First-principles data

- VW2Si6 in I4/mmm: r²SCAN shear modulus G 190 GPa, Young modulus 442 GPa
- rhombohedral AlInLi2 in R-3m: r²SCAN shear modulus G 27 GPa, Young modulus 69 GPa
- Ba8O7 in Fm-3m: DFT-LDA shear modulus G 35 GPa, Young modulus 90 GPa
- NbBeSi in P63/mmc: r²SCAN shear modulus G 126 GPa, Young modulus 307 GPa
- RbGaS2 in C2/c: r²SCAN shear modulus G 17 GPa, Young modulus 44 GPa
- Zr3N4 in Cmmm: r²SCAN shear modulus G 133 GPa, Young modulus 325 GPa [experiment: Zr3N4 (Pnma): Young's modulus 171.5 GPa (film, mean of five paired hardness and modulus readings)]
- hexagonal AlNa6As3 in P63/m: r²SCAN shear modulus G 14 GPa, Young modulus 36 GPa
- cubic Ru4CuLiO8 in F-43m: r²SCAN shear modulus G 46 GPa, Young modulus 127 GPa
- monoclinic TaTi2GaScSbO12 in Cm: r²SCAN shear modulus G 105 GPa, Young modulus 269 GPa
- Mg3ZnO4 in Pm-3m: r2SCAN+rVV10 shear modulus G 121 GPa, Young modulus 296 GPa
- trigonal Bi2Mg2La in P-3m1: r2SCAN+rVV10 shear modulus G 21 GPa, Young modulus 56 GPa
- trigonal Mg8CaB12O3 in P3m1: r²SCAN shear modulus G 119 GPa, Young modulus 283 GPa
- orthorhombic Sn5Al3Ga7Li5Sb5 in Pmm2: r2SCAN+rVV10 shear modulus G 33 GPa, Young modulus 81 GPa
- monoclinic K2SiS4 in C2: r²SCAN shear modulus G 6 GPa, Young modulus 16 GPa
- orthorhombic Sc4Ca6Li2O11 in Pmmm: r²SCAN shear modulus G 73 GPa, Young modulus 183 GPa
- orthorhombic RhMgB4 in Cmmm: DFT-LDA shear modulus G 135 GPa, Young modulus 336 GPa
- β-NaVO3 in Pnma: r2SCAN+rVV10 shear modulus G 24 GPa, Young modulus 60 GPa
- orthorhombic Te2SO7 in Pmn21: r2SCAN+D4 shear modulus G 22 GPa, Young modulus 54 GPa
- cubic Ir2TaLi in Fm-3m: r²SCAN shear modulus G 114 GPa, Young modulus 296 GPa
- hexagonal BeRbP in P63/mmc: r2SCAN+rVV10 shear modulus G 37 GPa, Young modulus 88 GPa
- orthorhombic BeO in Pnma: r2SCAN+rVV10 shear modulus G 144 GPa, Young modulus 350 GPa [experiment: BeO (P63mc): shear modulus 162 GPa, Young's modulus 352 GPa]
- tetragonal Nb2TaMgO3 in P4/mmm: r²SCAN shear modulus G 75 GPa, Young modulus 202 GPa
- spinel Al2CdS4: r²SCAN shear modulus G 36.3 GPa, Young modulus 95.7 GPa
- MoCuO4-III in P-1: r2SCAN+U shear modulus G 54 GPa, Young modulus 139 GPa
- tetragonal V2MgK2O7 in P42/mnm: r2SCAN+U shear modulus G 18 GPa, Young modulus 46 GPa
- orthorhombic Cu10SrO6 in Aea2: r2SCAN+U shear modulus G 10 GPa, Young modulus 29 GPa
- tetragonal Sn2Rb2O3 in P42/nnm: r²SCAN shear modulus G 20 GPa, Young modulus 49 GPa
- tetragonal HgBaS2 in I4/mcm: GGA-PBEsol shear modulus G 28 GPa, Young modulus 72 GPa
- monoclinic WInO4 in C2/m: r2SCAN+U shear modulus G 90 GPa, Young modulus 237 GPa
- KTlRe2O8 in Pmn21: r²SCAN shear modulus G 9 GPa, Young modulus 24 GPa
- β-Sr2SiO4 in P21/c: r²SCAN shear modulus G 50 GPa, Young modulus 126 GPa
- Mg4Al3O in R-3m: r²SCAN shear modulus G 35 GPa, Young modulus 91 GPa